Calculated properties

With GGA-PBE, we obtain for NaCuO (I4/mmm, #139) (+3% uniaxial strain along [100]) a theoretical Eg^dir of 1.289 eV.
Calculations on Cs4GaTaCl12 (R-3m, #166) with HSE03 yield a theoretical Eg^dir of 2.125 eV.
With r²SCAN+SOC, we obtain for HfSnO4 (I41/amd) a theoretical Eg^dir of 3.134 eV.
Calculations on SiC3 (P-4m2, #115) (+3% biaxial strain in the (001) plane) with GGA-PBEsol yield a theoretical Eg^dir of 1.486 eV.
With SCAN, we obtain for ordered PbZr0.5Ti0.5O3 (P4mm, #99) (-2% uniaxial strain along [110]) a theoretical Eg^dir of 2.646 eV.
With HSE06@PBE, we obtain for ordered Cd0.25Hg0.25Zn0.5S (P3m1, #156) (at 4 GPa) a theoretical Eg^dir of 1.726 eV.
Calculations on Pb3STe2 (I4/mmm, #139) with r²SCAN+rVV10 yield a theoretical Eg^dir of 0.549 eV.
With r²SCAN+D3(BJ), we obtain for NaO (Immm, #71) (-2.4% biaxial strain in the (010) plane) a theoretical Eg^dir of 2.751 eV.
Calculations on cubic SrHfO3 (Pm-3m) (at 5 GPa) with r²SCAN yield a theoretical Eg^dir of 4.596 eV. In experiments on SrHfO3 (Pnma), the band gap is 6.1 eV (film, spectroscopic ellipsometry).
Calculations on GeSiO4 (Cmmm) (on the lattice of TiSiO4) with GW (G0W0@PBE) yield a theoretical Eg^dir of 4.348 eV.
With GW (G0W0@PBEsol), we obtain for CaMgH4 (P2_1/m, #11) a theoretical Eg^dir of 4.904 eV.
With GGA-PBEsol, we obtain for LiHS (Pmc2_1, #26) (-3% uniaxial strain along [010]) a theoretical Eg^dir of 3.360 eV.